Simulation summary

We ran DFT-PBE on Ta2Hf3Ni2O13 (Pmm2) and found that its volume is 14.2 Å³/atom.
When FeNaO3 (R-3) is calculated with DFT (r2SCAN), the energy of the lowest non-ferromagnetic order relative to the ferromagnetic state is -101 meV per magnetic atom.
We ran the Wannier-Mott model (on r²SCAN's masses and permittivity) on SrNaP (P-62m) (remark: by the Wannier-Mott model) and found that its theoretical exciton binding energy E_b accounted for in the optical band gap is 0.05 eV.
We ran DFT (r2SCAN) on GaPtMn6 (P-6m2) and found that its E_form is -0.30 eV atom⁻¹.
We ran DFT (r2SCAN) on Cr7Se9Br3 (Cm) and found that its E_form is -0.86 eV atom⁻¹.
When EuSiF6 (P-31c) is calculated with DFT (r2SCAN), the volume is 13.7 Å³/atom.
When BiLi3 (P6_3/mmc) is calculated with DFT-PBE, the theoretical lowest direct bandgap is 0.83 eV.
We ran DFT (r2SCAN) on AlFe2Mn2B4 (Immm) and found that its volume is 8.7 Å³/atom.
We ran hybrid DFT (HSE06) on cubic Tl2SiF6 and found that its E_form is -2.77 eV atom⁻¹.
When Yb3SiO5 (I4/mcm) is calculated with DFT (r2SCAN), the volume is 12.3 Å³/atom.
We ran hybrid DFT (HSE06) on Ca2Zn2P2Te (R-3m) and found that its theoretical lowest direct bandgap is 1.48 eV.
When MoYBa2O6 (Immm) is calculated with r²SCAN+U, the maximum atomic magnetic moment μ_max is 0.53 μ_B and the magnetization is 0.00 T.
When Na3(BF4)I2 (P21) is calculated with DFT-PBE, the net magnetic moment μ is 0.00 μB/atom.
When Ba2PI (R-3m) is calculated with AFQMC on the volume (with the RPA's size correction and r²SCAN+rVV10's curve), the V_AFQMC is 39.62 Å³/atom and the auxiliary-field QMC bulk modulus B is 31 GPa.
We ran r²SCAN+U+rVV10 on Mn2BiNa3O6 (P-1) and found that its volumetric mass density is 5.51 g/cm³ and its E_hull (compound itself excluded from the hull) is 87 meV atom⁻¹.
We ran r²SCAN+U on Ti2MnMgO6 (R3) and found that its net magnetic moment μ is 0.00 μB/atom.
When Cs2TaNbO6 (C2/m) is calculated with DFT (r2SCAN), the net magnetic moment μ is 0.00 μB/atom.
We ran r²SCAN+U on brownmillerite AlCoCa2O5 and found that its volumetric mass density is 3.90 g/cm³ and its E_hull (compound itself excluded from the hull) is 41 meV atom⁻¹.
We ran hybrid DFT (HSE06) on PdBaS2 (Cmcm) and found that its theoretical energy gap is 1.31 eV.
When Mg2Si (Fm-3m) is calculated with hybrid DFT (HSE06), the theoretical energy gap is 0.56 eV. In the lab, Mg2Si (Fm-3m) shows a band gap of 0.71 eV (polycrystal).
When MnO (P6_3mc) is calculated with r²SCAN+U, the volumetric mass density is 4.41 g/cm³ and the E_hull (compound itself excluded from the hull) is 25 meV atom⁻¹. As measured, MnO (manganosite, cubic, Fm-3m) has a density of 5.37 g/cm³.
We ran DD-r²SCANH with spin-orbit coupling on PbRb2F6 (Cmcm) and found that its excess of the smallest direct bandgap over the fundamental bandgap at the DD-r2SCANH level is 0.00 eV.
When MnSmB2 (Pnma) (compare: mixture) is calculated with DFT (LDA) (remark: 4f levels left out), the LDA equilibrium volume is 11.43 Å³/atom and the E_f (LDA) is -0.371 eV atom⁻¹.
We ran r²SCAN+U on VCoCa2O5 (Ima2) and found that its bulk modulus B is 140 GPa, its shear elastic modulus is 57 GPa and its E-modulus is 151 GPa.